Crystal, Space group, Case, experiment, Theory, Remark, Result
cubic BAs, F-43m, -, "smallest direct gap = 4.12 eV (zinc blende, 300 K, spectroscopic ellipsometry)", GW (G0W0 from PBE), -, computed smallest direct gap 4.078 eV
rhombohedral VCrO₃, R3c, -, -, LAK, -, net magnetic moment 1.00 μB per atom
orthorhombic Sb₂SSeI₂, Pmn2₁, -, -, PBE+D3(BJ), -, lattice constant a 4.081 Å; lattice constant b 8.548 Å; lattice constant c 10.25 Å; density 5.649 g/cm³; mean distance to the nearest neighbour 2.764 Å; shortest distance from S to its first shell of neighbours 2.507 Å
CuAu-type PtNi, -, -, "PtNi (disordered, Fm-3m): saturation moment per atom = 0.25 μB (disordered, vibrating sample magnetometer)", DFT (r2SCAN), -, net magnetic moment 0.63 μB per atom
monoclinic ScBN₂, C2/m, -, -, PET-OMAD-S (machine-learned potential), doubtful: it includes the strain energy of another functional's geometry, formation energy -1.23 eV per atom
tetragonal TcRbO₄, I4₁/a, at p = 3 GPa, -, DFT (PBEsol), -, mean electron effective mass 2.17 electron masses
cubic ZrC, Fm3̄m, in the TaC lattice, -, DFT (PBE), -, density of states within about 0.2 eV of the Fermi level 0.136 states/eV per atom
AuGaCl4, C2/m, -, -, PBE+D3(BJ), -, density 4.790 g/cm³; mean distance to the nearest neighbour 2.435 Å; lattice constant a 11.69 Å; lattice constant b 3.560 Å; lattice constant c 6.962 Å; β of the conventional cell 102.3 °
BaIr2P2, I4/mmm, -, -, DFT (PBE), -, computed band gap 0.00 eV
monoclinic Al₂Cd₃SiO₈, Cm, -, -, DFT (LDA), -, mean electron effective mass 0.29 electron masses
trigonal SnPdNiAu, P3m1, -1% equibiaxial strain in (112̄0), -, DFT (PBE), "doubtful: the k-mesh, or the interpolation on it, may be too coarse", density of states within about 0.2 eV of the Fermi level 0.487 states/eV per atom
Bi₂Sb₄Se₆Te₃, -, ultrathin sheet, -, DFT (PBE), -, ionization potential 5.53 eV